First-principles data

PbSnTe2 in No. 123 / GAM / incompressibility 30 GPa
CaScCuS3 in Cmcm / r2SCAN / calculated Eg 1.18 eV
Cd5HgSTe5 in Pmm2 / HSE06 / cell length a 4.570 angstrom / unit-cell edge length b 4.570 angstrom / unit-cell edge length c 19.26 angstrom / theoretical density 5.915 g cm⁻³ / average nearest-neighbour interatomic distance 2.777 angstrom
C6Cl4S4 in No. 14, uniaxially strained by +2.4% along [001] / r2SCAN+D3(BJ) / calculated Eg (direct) 1.222 eV
ScInGa2N4 in No. 123 / SCAN+rVV10 / density of states N(E) averaged over approximately EF ± 0.2 eV 0.065 states/eV per atom
SrLa2SnO6 in R-3, on the lattice of CaLa2SnO6 / PBEsol / CBM effective mass 0.54 mₑ
BaPdAgGa in R3m / r2SCAN+SOC / density of states N(E) averaged over approximately EF ± 0.2 eV 0.557 states/eV per atom
PbZn4SSe4 in No. 119 / GW (G0W0@HSE06) / calculated Eg 1.67 eV
LaCoNiGa5 in C2/c / r2SCAN / atomic volume 16.8 Å^3/atom
ScPt2Cd in No. 123 / sX-LDA / density of states N(E) averaged over approximately EF ± 0.2 eV 0.236 states/eV per atom / average Fermi velocity 9.605 10⁵ m/s
WTi2Al3 in No. 38, uniaxially strained by +2.4% along [001] / r2SCAN / atomic volume 15.7 Å^3/atom
NaNbWO6 in P-421m / HSE06 / atomic volume 12.4 Å^3/atom
Ru3CoAgAl4 in No. 42, (001) plane strained biaxially by +2.4% / SevenNet-l3i5 (machine-learned potential) / atomic volume 14.4 Å^3/atom
Cd2SeTe in No. 129, uniaxially strained by -1.5% along [100] / PBEsol / density of states N(E) averaged over approximately EF ± 0.2 eV 0.311 states/eV per atom / ΔE vs. the undeformed cell 0.996 meV/atom / tension-positive uniaxial stress -0.955 GPa
BeTiIrAl in No. 216 / PBEsol / calculated Eg 0.75 eV
Gd2B3C2 in No. 65, uniaxially strained by +1.5% along [001] / r2SCAN / atomic volume 12.6 Å^3/atom
Rb2AsGeH in No. 11, at the lattice parameters of Rb2AsSnH / PBEsol / incompressibility 12 GPa
LiH in Fm-3m / PET-OMat-S (machine-learned potential) / longitudinal acoustic velocity (polycrystalline average) 10.52 km s⁻¹ / polycrystalline transverse sound velocity 6.963 km s⁻¹ / ΘD (elastic) 1135 K; vs measured: longitudinal speed of sound 10.67 km/s (polycrystal, 298 K, 6Li isotope, ultrasound), transverse speed of sound 6.7 km/s (polycrystal, 298 K, 7Li isotope, shock waves), Debye temperature 1135 K (from elastic constants, from ultrasonic elastic constants)
GeZrO3 in No. 99 / HSE06 / calculated Eg 2.34 eV
FeRu5Si4 in No. 123 / PBEsol (remark: not the ground state) / elastic constant C33 450.4 GPa / elastic constant C44 82.27 GPa / largest atomic spin magnetic moment 2.994 μB / νH 0.319 / longitudinal acoustic velocity (polycrystalline average) 6.762 km s⁻¹ / polycrystalline transverse sound velocity 3.485 km s⁻¹
dicobalt boride (Co2B) in No. 140, uniaxially strained by +1% along [110] / HSE12s (remark: doubtful: it relaxed to a cell whose proportions differ from the given one's by over 8%) / magnetic moment 1.36 Bohr magnetons per atom; vs measured: unstrained Co2B (Al2Cu type, I4/mcm): saturation moment per atom 0.507 μB (bulk magnetic measurements)
Pb3CdSe4 in No. 123, uniaxially strained by -3% along [110] / PBEsol / density of states N(E) averaged over approximately EF ± 0.2 eV 0.044 states/eV per atom / ΔE vs. the undeformed cell 11.31 meV/atom / tension-positive uniaxial stress -4.599 GPa
RhAgCu6 in Pmm2 / PET-OMat-S (machine-learned potential) / atomic volume 13.0 Å^3/atom
TaPt6Sn in No. 123 / PBEsol / atomic volume 15.8 Å^3/atom
MnGeSe4 in No. 12, treated as non-magnetic / rVV10 / atomic volume 21.2 Å^3/atom
chalcopyrite magnesium silicon phosphide, uniaxially strained by -1.5% along [110] / HSE06 / ⟨ε⊥⟩ 0.549 %
UPt2Al3 in No. 191 / LDA (remark: not the ground state) / ΔHf -0.68 eV per atom
U2PdC2 in No. 139 / PBEsol (remark: without LO-TO splitting) / top zone-centre optical mode 555 cm⁻¹
Hf2ZrSe6 in No. 148 / r2SCAN+D3(BJ) / ΔHf -1.57 eV per atom
monoclinic barium bismuthate in No. 12, uniaxially strained by +1.5% along [001] / WC / atomic volume 16.9 Å^3/atom; vs measured: unstrained BaBiO3 (C2/m): volume 16.51 Å³/atom (diffraction)
Co2S in No. 63 / r2SCAN+D3(BJ) / cell length a 3.361 angstrom / unit-cell edge length b 13.71 angstrom / unit-cell edge length c 3.519 angstrom / theoretical density 6.140 g cm⁻³ / average nearest-neighbour interatomic distance 2.148 angstrom / minimum distance from S to its nearest neighbors 2.141 angstrom
CoPd3 in No. 65 / HSE06 / density of states N(E) averaged over approximately EF ± 0.2 eV 0.427 states/eV per atom / spin polarisation of the electronic states near the Fermi level -44.16 % / G_VRH 57.00 GPa / Hill Young's modulus EH 152.0 GPa / largest atomic spin magnetic moment 2.612 μB / νH 0.334; vs measured: CoPd3 (phase not stated): ordered moment 1.92 μB (for Co, neutron diffraction)